DFT results

Compound & Symmetry & Case & experimental value & Theory & Remark & Calculated band-gap energy [eV] \\
\hline
Y₂RuF₂ & No. 139 & (100) facet, 12.2 Å film & - & vdW-DF2 & - & 0.00 \\
Mn₅ZnGa₄ & No. 123 & (101) facet, 7.9 Å film & - & r2SCAN & - & 0.00 \\
RhCoPt₂ & No. 166 & (11-20) facet, 6.7 Å film & - & PBEsol & - & 0.00 \\
MgZnAg₄Si₂S₈ & No. 38 & - & - & B1WC & - & 2.31 \\
TiSe₂ & No. 227 & (001) facet, 7.5 Å film & bulk TiSe2 (P-3m1): band gap 0.07 eV & r2SCAN & doubtful: the gap is so narrow that the bands may be crossed or inverted & 0.02 \\
Hg₂Zn₃Te₅ & No. 160 & (11-20) facet, 4.4 Å film & - & r2SCAN & - & 2.04 \\
Nb₃TeCl₇ & No. 164 & 2D slab, 1 layer & - & vdW-DF2 & - & 0.81 \\
PdNi & - & film, in (11-20) orientation,, about 8 Å thick, with Fe for the outermost Pd & - & HSE03 & - & 0.00 \\
Ti2Nb2C3N & R-3m & (11-20) surface, 7.7 Å film & - & HSE06 & - & 0.00 \\
PtAg2 & - & (10-11) film, about 11 Å thick ({511} on the underlying cubic axes), with Au for the outermost Ag & - & HSE06 & - & 0.00 \\
LaPdAuGe₂ & No. 129 & (100) facet, 8.8 Å film & - & PBEsol & - & 0.00 \\
Ag2TeS3 & Cc & - & - & vdW-DF2 & - & 1.45 \\